orthorhombic Al4 As1 P2 Sb1 (Pmm2) by GGA-PBEsol → hole mass (harmonic mean over directions) 0.357 m_e
monoclinic Al1 As2 Ga1 (Cm), -1.6% biaxial strain parallel to (100) by PET-MAD-S 1.6 (machine-learned potential) → volume 22.3 Å³ per atom
rocksalt rubidium fluoride (Fm-3m) by r2SCAN meta-GGA (remark: without LO-TO splitting) → highest zone-center phonon 157 cm⁻¹; vs observed: highest zone-centre phonon = 156 cm⁻¹ (far-infrared reflection)
Dion–Jacobson layered perovskite CsLaNb2O7, +2% [100] uniaxial strain by r2SCAN meta-GGA → electron effective mass 0.55 electron masses